DFT results

1. Al$_{2}$CsF$_{7}$ (space group P2/c): r2SCAN+rVV10 calculated E$_{gap}$ 8.38 eV
2. Br$_{5}$Te$_{8}$Y$_{7}$ (space group Cm): hybrid DFT (HSE06) calculated E$_{gap}$ 1.54 eV
3. GaGeTe (space group R-3m): hybrid DFT (HSE06) calculated E$_{gap}$ 0.86 eV
4. Mo$_{2}$N$_{6}$U (space group Amm2): DFT (r2SCAN) calculated E$_{gap}$ 0.00 eV
5. Li$_{3}$MnN$_{4}$Sr$_{2}$ (space group C2/c): DFT (r2SCAN) calculated E$_{gap}$ 1.13 eV
6. Cs2PtAs2 (space group Cmcm): hybrid DFT (HSE06) calculated E$_{gap}$ 0.00 eV
7. Hf$_{2}$LiO$_{8}$Re (space group P2/c): r2SCANh calculated E$_{gap}$ 2.85 eV
8. AsKMoO$_{6}$ (space group P$\bar{1}$): r2SCAN+rVV10 calculated E$_{gap}$ 3.56 eV
9. CuPt-ordered InAlP2 (space group R3m): HSEsol calculated E$_{gap}$ 1.94 eV; vs experimental value: Al0.5In0.5P (alloy, F-43m): smallest direct gap 2.69 eV (film, 5 K)
10. Fe$_{3}$Li$_{2}$O$_{8}$Sb (space group Cm): hybrid DFT (HSE06) calculated E$_{gap}$ 2.55 eV
11. Mg2Ag3 (space group P42/m): DFT (r2SCAN) calculated E$_{gap}$ 0.00 eV
12. Ba3NbN3 (space group P63/m): DFT (r2SCAN) calculated E$_{gap}$ 0.73 eV
13. CrLiNiO$_{3}$ (space group C2/m): r2SCAN+U calculated E$_{gap}$ 3.18 eV
14. Br$_{4}$MoNa (space group I4$_{1}$md): hybrid DFT (HSE06) calculated E$_{gap}$ 2.54 eV
15. CrITe$_{2}$V (space group Pnma): DFT (r2SCAN) calculated E$_{gap}$ 0.41 eV
16. I1 Pr3 Ru3 (space group R-3m): DFT (PBEsol) (remark: 4f levels left out) calculated E$_{gap}$ 0.00 eV